Q: What does PET-MAD-S 1.6 (machine-learned potential) give for Ag5PS4ICl in Pm?
A: The average volume per atom is 22.8 Å^3/atom.

Task: estimate the r2SCAN meta-GGA result for a (110)-oriented zinc-blende tantalum monocarbide surface (8.5 Å film).
Answer: mean nearest-neighbour (NN) spacing 2.034 angstrom, slab thickness d between the centres of the outermost atoms 6.893 angstrom and shortest interatomic distance 2.005 angstrom

Q: What does r2SCAN meta-GGA give for strontium hydride bromide in P4/nmm?
A: The unit-cell edge length a is 4.228 angstrom, the cell length c is 7.326 angstrom, the density is 4.273 g/cm3, the mean nearest-neighbour (NN) spacing is 2.750 angstrom and the shortest interatomic distance is 2.519 angstrom.
Experiment gives it a = 4.254, c = 7.29 Å (PbFCl type) and a density of 4.24 g/cm³ (PbFCl type).

Q: What does DFT-LDA give for a (100)-oriented Si2CN4 surface in Aea2 (13.8 Å film) (remark: doubtful: it includes the strain energy of another functional's geometry)?
A: The surface energy is 1.49 J/m^2.

Q: What does GGA-PBEsol give for a (0001)-oriented MnFe2 surface in P-3m1 (6.0 Å film) (remark: not the ground state; doubtful)?
A: The surface energy is 2.79 J/m^2.

Q: What does GGA-PBEsol give for a (11-20)-oriented B4N3P surface in P3m1 (6.7 Å film)?
A: The mean nearest-neighbour (NN) spacing is 1.558 angstrom, the slab thickness d between the centres of the outermost atoms is 6.687 angstrom and the shortest interatomic distance is 1.414 angstrom.

Task: estimate the HSE06 hybrid DFT result for Bi_Si (site 2 of 2) in ordered Ge0.5Si2.5N4 in I-4 (1 in 10) (remark: doubtful).
Answer: cell spin magnetic moment 0.996 Bohr magnetons

Q: What does GGA-PBE give for the (110) surface of rock-salt SrTe in Fm-3m (4.7 Å film)?
A: The CBM depth below vacuum is 2.06 eV.
As measured, SrTe (Fm-3m) has an electron affinity of 2.4 eV (temperature dependence of conductivity and thermionic emission).

Task: estimate the GGA-PBEsol result for Ba_i (q = 0) in ordered Ba0.75Sr0.25Si2 in R32 (24-atom cell, from the pure elements).
Answer: defect formation energy 3.52 eV

Task: estimate the PW91 result for Al_As (q = 0) (next to 1 Al and 3 Ga) in Al2GaPAs2 in P3m1 (24-atom cell, from the pure elements) (remark: doubtful: it includes the strain energy of another functional's geometry).
Answer: defect formation energy 2.51 eV

Task: estimate the GGA-PBE result for the (001) surface of β-MnO2 in P42/mnm (4.3 Å film) (remark: not the ground state).
Answer: total magnetic moment per atom 1.00 μB/atom

Q: What does r2SCAN+D3(BJ) give for AgNO2 in Imm2?
A: The calculated largest energy gap near the Fermi level is 1.442 eV and the calculated E_gap (HOMO-LUMO) is 1.442 eV.

Task: estimate the RPBE result for the (11-20) surface of InAlPSb in R3m (8.4 Å film).
Answer: ionization energy 4.69 eV

Q: What does SCAN give for As_S (site 1 of 2) in SnZrS2Se2 in P3m1 (25% As)?
A: The calculated E_gap (HOMO-LUMO) is 0.000 eV.

Task: estimate the GGA-PBEsol result for marcasite-type osmium diphosphide.
Answer: unit-cell edge length a 5.095 angstrom, lattice parameter b 5.889 angstrom, cell length c 2.911 angstrom, density 9.591 g/cm3, mean nearest-neighbour (NN) spacing 2.275 angstrom and average nearest-neighbor distance around Os (CN = 6) 2.364 angstrom
In experiments on OsP2 (Pnnm), a = 5.101, b = 5.902, c = 2.918 Å (diffraction, on the paper's own axes) and the density is 9.541 g/cm³ (x-ray).

Task: estimate the GGA-PBEsol result for Al2PAs in R3m.
Answer: low-frequency dielectric constant 11.0

Q: What does r2SCAN meta-GGA give for a (110)-oriented Al2RuCo surface in P4/mmm (10.3 Å film)?
A: The surface energy is 2.44 J/m^2.

Task: estimate the GGA-PBEsol result for SnTiSe4O12 in P-1.
Answer: density 4.309 g/cm3, mean nearest-neighbour (NN) spacing 1.751 angstrom, unit-cell edge length a 4.807 angstrom, lattice parameter b 6.721 angstrom, cell length c 8.528 angstrom and average nearest-neighbor distance around Sn (CN = 6) 2.067 angstrom

Task: estimate the GGA-PBE result for Ca3Ag3P2Bi in P3.
Answer: calculated E_gap (HOMO-LUMO) 0.025 eV

Q: What does r2SCAN meta-GGA give for AlNb3CN3 in Pmm2?
A: The unit-cell edge length a is 3.046 angstrom, the lattice parameter b is 4.358 angstrom, the cell length c is 6.258 angstrom, the density is 7.190 g/cm3, the mean nearest-neighbour (NN) spacing is 2.122 angstrom and the average nearest-neighbor distance around Nb (CN = 6) is 2.213 angstrom.

Task: estimate the GGA-PBEsol result for ordered In0.8Ga0.2P0.4Sb0.6 in Cm.
Answer: heat of formation -0.09 eV atom⁻¹

Q: What does GGA-PBE give for K_Sr in ordered SrHf0.5Zr0.5O3 in I4/m (1 in 8)?
A: The energy of substitution is 4.22 eV.

Q: What does PW91 give for a (111)-oriented face-centered cubic palladium surface (13.4 Å film) (remark: doubtful: it includes the strain energy of another functional's geometry)?
A: The surface energy is 1.23 J/m^2.
Experiment gives Pd (fcc, Fm-3m) a mean surface energy of 2.1 J/m².

Q: What does SCAN give for the (100) surface of LiBeAs in P4/nmm (7.5 Å film) (remark: doubtful: it includes the strain energy of another functional's geometry)?
A: The surface energy is 0.67 J/m^2.

Q: What does r2SCAN meta-GGA give for V_Ti (q = 0) in TiBeB in P-6m2 (24-atom cell, from the pure elements) (remark: doubtful: it includes the strain energy of another functional's geometry)?
A: The defect formation energy is 5.83 eV.

Q: What does rev-vdW-DF2 give for the (100) surface of orthorhombic PtSi in Pnma (11.2 Å film)?
A: The electronic DOS in a window of about ±0.2 eV centered on the Fermi energy is 0.277 states/eV per atom.

Q: What does GGA-PBEsol give for the (010) surface of WTiIr2O8 in Immm (9.7 Å film)?
A: The WF is 5.51 eV.

Q: What does SevenNet-0 (machine-learned potential) give for Sn2Sb2Se2Te3 in Cm?
A: The maximum zone-centre phonon frequency ω_max of the modelled cell is 140.0 cm⁻¹.

Task: estimate the GGA-PBE result for K substituting for Ba (site 3 of 3) in Ba4Nb2O9 in P63/m (1 in 8) (remark: doubtful: it includes the strain energy of another functional's geometry).
Answer: energy of substitution 4.10 eV

Q: What does GGA-PBEsol give for R8 silicon in R-3?
A: The unit-cell edge length a is 9.369 angstrom, the cell length c is 5.606 angstrom, the density is 2.627 g/cm3, the mean nearest-neighbour (NN) spacing is 2.360 angstrom and the average nearest-neighbor distance around Si (CN = 4) is 2.368 angstrom.
In experiments on Si (phase not stated), the density is 2.33 g/cm³ (p+ diffused layer).

Q: What does SCAN give for the (010) surface of Sc3AlN4 in P21/m (6.2 Å film)?
A: The ionization energy is 3.77 eV.

Task: estimate the PET-OMat-S (machine-learned potential) result for ZnNiMn2 in P4/mmm (remark: without LO-TO splitting).
Answer: highest-frequency Γ mode without LO–TO splitting 237 cm⁻¹